DFT results

Formula  Space group  Case  Method  Remark  Calculated bandgap [eV]  measured
Bi8O8Te3S  P4/mmm  under +1.5% shear between [110] and [001]  DFT-HSE06  -  0.26  -
Tl2TeO4  I4/mmm  -  DFT-HSE06  -  1.91  -
NaC9H7O7  P-1  -1.5% axial strain along [001] at fixed cross-section  r²SCAN+D3(BJ)  -  3.48  -
Ti2SiPTe2  P-4m2  -  LAK  -  0.00  -
Cr3W2  C2/m  -  DFT-HSE06  -  0.00  -
PbBi2ZrO6  R3  -  HLE16  -  3.36  -
Sr2CoO3Cl  P4/nmm  spins ferromagnetic  HISS  -  0.00  -
Mg2LaSi2  P4/mmm  -  MS2  -  0.00  -
InGa7Se5S3  P3m1  at 3 GPa  PBEsol+D3  -  0.97  -
Zr6FeCd5  Immm  -  DFT-HSE06  -  0.00  -
pyrite-type palladium diselenide  -  under +3.6% shear between [110] and [001]  DFT-HSE06  -  0.00  unstrained PdSe2 (layered pentagonal, Pbca): band gap = 0.49 eV (300 K, photoconductor spectral response)
K2UF6  P-62m  -  DFT-HSE06  -  3.53  -
monoclinic gallium(III) selenide  -  -0.5% [010] uniaxial strain  DFT-HSE06  -  2.12  unstrained Ga2Se3 (β, Cc): band gap = 1.98 eV (300 K, indirect, optical absorption)
Ca3Y  P4/nmm  -  optPBE-vdW  -  0.00  -
AuAg2  Immm  -  optB88-vdW  -  0.00  -
NiPt3Se4  Fmmm  -  DFT-r2SCAN  -  0.00  -
MgCdHg2Se4  P3m1  P3m1-ordered, unlike-pair fraction 30%  DFT-HSE06  -  0.72  -
FeCoNi3  R3m  at 8 GPa  PBEsol+DMFT  -  0.00  -
NiAs-type barium oxide  P63/mmc  ε_biax = -2.4% in the (11-20) plane, all other strains zero  evGW0@r²SCAN  -  3.93  unstrained BaO (Fm-3m): band gap = 3.8 eV
aluminum tetraoxycarbide (Al4CO4)  Cmc21  -  SCAN  -  4.32  -
RbErS2  R-3m  at 4 GPa  SOGGA  -  0.00  -
CF5NS2  P-1  at 1.5 GPa  r²SCAN+D3(BJ)  -  3.45  -
BaLuCuFeO5  P4mm  +0.75% [110] uniaxial strain  DFT-HSE06  not the ground state  0.00  -
β-cristobalite-type germanium dioxide  I-42d  -  DFT-HSE06  -  5.86  GeO2 (amorphous): optical gap = 5.6 eV (absorption edge, fused glass)